Si<sub>5</sub>C<sub>3</sub> (Amm2, no. 38), pressure: 8 GPa; DFT (PBEsol); calculated band gap 0.00 eV
Sr<sub>2</sub>NbO<sub>4</sub> (I4/mmm, no. 139), -1% [110] uniaxial strain; HSE06 hybrid DFT; calculated band gap 0.00 eV
B<sub>2</sub>CS (I-42d, no. 122); DD-r2SCANH; calculated band gap 2.41 eV
CaLaAsTe (R3m, no. 160), lattice fixed to that of CaLaAsSe; DFT-LDA; calculated band gap 0.37 eV
Heusler ZrAu<sub>2</sub>In (Fm-3m, no. 225); AM05; calculated band gap 0.00 eV
TaSe2H (Cm); HSE06+D3; calculated band gap 2.38 eV
CsSbTe<sub>2</sub> (R-3m, no. 166); PBEsol+D3(BJ); calculated band gap 0.64 eV
I<sub>2</sub>Cl (C2, no. 5); DFT-LDA; calculated band gap 0.92 eV
Na<sub>4</sub>Hg<sub>4</sub>Te<sub>3</sub>Se (Cm, no. 8); DFT (PBEsol); calculated band gap 0.88 eV
KScIn<sub>2</sub>I<sub>5</sub>Cl (P1, no. 1); DFT (PBEsol); calculated band gap 1.78 eV
Al3NPAs (P3m1), at 16 GPa; HSE06 hybrid DFT; calculated band gap 0.26 eV
wurtzite zinc telluride (P6<sub>3</sub>mc, no. 186); r2SCAN meta-GGA; calculated band gap 1.83 eV [experimental value: ZnTe (P63mc): band gap 2.3 eV (nanostructure, micro-photoluminescence of single nanowires at room temperature)]
Pb<sub>2</sub>MnTeO<sub>6</sub> (Fm-3m, no. 225); DFT (PBEsol) (remark: not the ground state); calculated band gap 0.00 eV
BaHfV<sub>2</sub>O<sub>8</sub> (P-3m1, no. 164), -1% equibiaxial strain in (10-10); TPSSh; calculated band gap 4.12 eV
HfZrO4 (Cmmm), +0.5% biaxial strain in the (100) plane; HSE06 hybrid DFT; calculated band gap 5.18 eV
KMgCuSe<sub>2</sub> (P2/c, no. 13), pressure: 4 GPa; HSE06 hybrid DFT; calculated band gap 2.99 eV
SbS<sub>2</sub> (C2/m, no. 12); r2SCAN+D3(BJ)-ATM+SOC; calculated band gap 1.30 eV
Sc<sub>3</sub>B<sub>4</sub> (Immm, no. 71); DFT-LDA; calculated band gap 0.00 eV
InGaS<sub>2</sub> (Pmn2<sub>1</sub>, no. 31); DFT-LDA; calculated band gap 1.07 eV
Au3Ag2 (C2/m); r2SCAN-L; calculated band gap 0.00 eV
Ca<sub>2</sub>CuS<sub>3</sub> (Immm, no. 71); HSE06 hybrid DFT; calculated band gap 0.00 eV
orthorhombic TiPd martensite, under +3.38% shear between [001] and [100]; optB88-vdW; calculated band gap 0.00 eV
chalcopyrite CuBSe<sub>2</sub> (I-42d, no. 122); GW (G₀W₀@r2SCAN); calculated band gap 2.08 eV
Mo<sub>2</sub>SiGe (Cmmm, no. 65); HSE12; calculated band gap 0.00 eV